Calculated properties

beta-CdH2O2, uniaxial strain ∥ [11-20]: +3%; r2SCAN+rVV10; V/N: 9.8 Å3/atom [measured: unstrained CdH2O2 (Cm): volume = 9.85 Å³/atom (diffraction)]
TiPdGe (P4/nmm); DFT (PBEsol); V/N: 15.5 Å3/atom [measured: TiPdGe (P-62m): volume = 15.52 Å³/atom (293 K, diffraction)]